First-principles data

compound	space group	case	method	calculated band gap [eV]	lab value
SnGe3	R3m	(11-20) surface, 8.5 Å film, hydrogen-capped	revPBE+D3(BJ)	0.72	-
InGaSSe	P63mc	-	HSE06@PBE	1.62	-
Cl1 Hf4 I1 P2 Si4	#107	-	DFT-PBE	0.00	-
Ge2 S1 Se1	#26	ultrathin sheet, 3 layers	LDA (VWN)	1.04	bulk Ge2 S1 Se1 (alloy, Pnma): band gap 1.38 eV (polarised absorption and photoreflectance)
TlSrI3	Cmcm	-	DFT-PBEsol	3.16	-
tetragonal LaOBiS2	-	-	PBE+D3(BJ)	0.88	band gap 1.1 eV (layered BiS2-type, ceramic, 300 K, ultraviolet photoemission)
Nb1 O7 Y3	#63	-	HSE06@PBE	4.81	-
hafnium oxysulfide (HfOS)	#198	(001)-oriented surface, 5.6 Å film	DFT-PBEsol	2.59	-